Relaxed structures from a DFT study of 2H-WS2 (P63/mmc) with Cl on 2.08% of the S sites (7.7×10²⁰ cm⁻³); bulk layered crystal, periodic array of neutral dopants, at the undoped r2SCAN+rVV10 lattice

They can include metastable forms, forms that only their symmetry keeps from distorting, and reference structures, such as a clean host or a free molecule. Many lattices were held, and may come from another functional.

A doped cell (1 Cl, 47 S and 24 W atoms, net moment 1 μB), relaxed in r2SCAN+rVV10 on the undoped crystal's lattice:
72
Lattice="0 -10.9829 0 -9.5115 -5.4914 0 0 0 -12.4942" pbc="T T T"
S -7.928 -15.557 -10.941
S -6.341 -12.812 -10.94
S -3.173 -12.812 -10.941
S -7.929 -10.066 -10.943
S -4.757 -10.068 -10.94
S -1.587 -10.066 -10.941
S -6.342 -7.32 -10.941
S -3.173 -7.322 -10.941
S -0.002 -7.322 -10.941
S -4.758 -4.575 -10.941
S -1.588 -4.575 -10.943
S -0.002 -1.829 -10.943
W -6.343 -14.642 -9.374
W -7.928 -11.897 -9.376
W -4.757 -11.897 -9.373
W -1.588 -11.897 -9.376
W -6.343 -9.151 -9.376
W -3.173 -9.152 -9.374
W -0.002 -9.151 -9.374
W -7.928 -6.405 -9.377
W -4.758 -6.406 -9.374
W -1.588 -6.406 -9.377
W -3.173 -3.659 -9.376
W -0.003 -3.659 -9.377
S -7.928 -15.558 -7.808
S -6.344 -12.812 -7.807
S -3.172 -12.813 -7.808
S -7.928 -10.066 -7.811
S -4.759 -10.066 -7.807
S -1.587 -10.066 -7.808
S -6.344 -7.321 -7.808
S -3.172 -7.321 -7.808
S -0.002 -7.32 -7.808
S -4.758 -4.575 -7.808
S -1.589 -4.577 -7.813
S -0.001 -1.827 -7.813
Cl -0.144 -3.578 -4.906
S -9.508 -14.629 -4.685
S -6.344 -14.639 -4.686
S -7.916 -11.873 -4.66
S -4.757 -11.898 -4.672
S -1.599 -11.874 -4.7
S -6.358 -9.174 -4.66
S -3.176 -9.152 -4.686
S -7.915 -6.401 -4.696
S -4.767 -6.418 -4.685
S -1.584 -6.419 -4.696
S -3.198 -3.661 -4.7
W -1.601 -4.576 -3.153
W -0.008 -1.817 -3.153
W -9.504 -12.799 -3.114
W -6.336 -12.825 -3.103
W -4.743 -10.066 -3.103
W -1.584 -10.062 -3.125
W -6.35 -7.335 -3.114
W -3.169 -7.322 -3.125
W -7.926 -4.578 -3.125
W -4.76 -4.58 -3.125
W -3.16 -1.837 -3.126
W -7.861 -10.106 -3.019
S -9.51 -14.641 -1.558
S -7.947 -6.413 -1.565
S -4.757 -6.409 -1.558
S -1.59 -6.386 -1.565
S -3.157 -3.676 -1.565
S -0.001 -3.661 -1.607
S -1.565 -0.919 -1.565
S -7.911 -11.936 -1.507
S -4.737 -11.909 -1.547
S -6.301 -9.147 -1.507
S -3.154 -9.146 -1.548
S -6.338 -3.679 -1.548
